Simulation summary

intermetallic MgHfCu2Ga2 (space group P-3m1) by BEEF-vdW => energy of formation -0.3 eV/atom
intermetallic Ni2AuZn3 (space group P4/mmm) by DFT (r2SCAN) => energy of formation -0.2 eV/atom
Rh2ZnGe (space group Fm-3m) by RPA@r2SCAN => energy of formation -0.5 eV/atom
Rb2PdH6 (rubidium palladium hydride) (space group Fm-3m) by PET-OMat-S+D3(BJ) (machine-learned potential) => energy of formation -0.3 eV/atom
carborundum (space group Ama2) by rev-vdW-DF2 => energy of formation 0.7 eV/atom; vs measured: SiC (F-43m): formation enthalpy = -73.1 kJ/mol (give or take 0.033, at 298 K)
CdSn2As2 (cadmium tin arsenide) (space group R-3m) by LAK (remark: doubtful: it includes the strain energy of another functional's geometry) => energy of formation 0.0 eV/atom
CsKPH (space group P3m1) by hybrid DFT (HSE06) => energy of formation -0.3 eV/atom
InGa4As4Bi (space group Imm2) by DFT (r2SCAN) => energy of formation -0.3 eV/atom
In7AlAs8 (space group F-43m) by DFT-PBEsol => energy of formation -0.2 eV/atom
Ca2ZnO3 (calcium zinc oxide) (space group C2/m) by MACE-MPA-0 (machine-learned potential) => energy of formation -2.5 eV/atom
In2Se5 (indium selenide) (space group I4/m) by DFT (r2SCAN) => energy of formation -0.4 eV/atom
RbPCl6 (space group C2/m) by hybrid DFT (HSE06) => energy of formation -1.0 eV/atom